Computed values

Tm3As2S3 (I4/mmm) was studied in DFT (r2SCAN) (remark: 4f moments left out), where its net magnetic moment μ equals 0.00 μB per atom.
LiIn2Ga4 (Fmmm) was studied in DFT (r2SCAN), where its K0 equals 49 GPa.
Ca2AlSbO6 (P21/c, #14) was studied in DFT (r2SCAN), where its enthalpy of formation equals -2.80 eV atom⁻¹.
A (111) slab of MoOsB4 (Pmma, #51) was studied in DFT (r2SCAN), where its vacuum work function equals 5.00 eV.
Within DFT (r2SCAN), Li2Cu5S5 (C2, #5) is found to have a ρ of 4.34 g/cm^3, an atomization energy per atom of 3.68 eV atom⁻¹ and a N(EF) of 0.537 per eV per atom.
Al2GeO5 (C2/c) (temperature: 300) was studied in DFT (r2SCAN), where its max. principal κL (300 K, BTE, r2SCAN) equals 17.01 W/mK, its isotope-pure κph at room temperature, averaged over directions (BTE, r2SCAN) equals 15.76 W/mK, its relative weight of four-phonon processes in the scattering of heat-conducting phonons at room temperature (r2SCAN Boltzmann transport) equals 2.8 %, its phonon MFP at 50% of cumulative κL at room temperature from the Boltzmann transport equation with r2SCAN equals 50.4 nm, its BTE-calculated LTC along the a axis at room temperature using r2SCAN equals 15.42 W/mK and its BTE-calculated b-direction phonon thermal conductivity κph at room temperature in r2SCAN equals 14.64 W/mK.
Within vdW-DF3-opt2, HfTe5 (Pmmn, #59) is found to have an enthalpy of formation of -0.40 eV atom⁻¹.
Within DFT (r2SCAN), Li3B4C4 (P2/m, #10) is found to have an enthalpy of formation of -0.29 eV atom⁻¹.
TeO2 (Fdd2, #43) was studied in HSEsol, where its enthalpy of formation equals -0.98 eV atom⁻¹. Experiment gives TeO2 (P41212) a formation enthalpy of -77.3 kcal/mol (298 K).
Within r²SCAN+rVV10, GeTeSe (I212121, #24) is found to have a net magnetic moment μ of 0.00 μB per atom.
HoCu3CrTi3O12 (P2/c, #13) was studied in r²SCAN+U, where its average volume per atom equals 10.0 Å^3/atom.
Sb2S3 (R-3m) was studied in r²SCAN+rVV10, where its average volume per atom equals 24.4 Å^3/atom. As measured, Sb2S3 (Pnma) has a volume of 24.22 Å³/atom (128 K, diffraction).